Computed values

- barium orthostannate (I4/mmm): hybrid DFT (HSE06) computed smallest direct gap 4.245 eV
- Zr2TaMoSi4 (Pmm2): DFT (r2SCAN) computed band gap 0.00 eV
- alpha-quartz SiO2 (P3121), +2.4% biaxial strain in the (0001) plane, other dimensions held: PW91 computed smallest direct gap 5.949 eV; vs experimental value: unstrained SiO2 (P42/mnm): optical gap 8.75 eV (single crystal, 290 K, optical absorption threshold)
- HfZr2TaN4 (P4mm): DFT-PBE energy of formation -1.53 eV/atom
- Al5P2As2Sb (I-4m2): MACE-MPA-0 (machine-learned potential) volume 23.3 Å³/atom
- Cs2AuAlI6 (P4/mmm): DFT-PBE density of states within about 0.2 eV of the Fermi level 0.105 states/eV per atom
- ordered Ta0.5Nb0.5C (P-3m1): DFT-PBEsol volume 11.6 Å³/atom
- Nb3TiO8 (C222): DFT (r2SCAN) density of states within about 0.4 eV of the Fermi level 0.359 states/eV per atom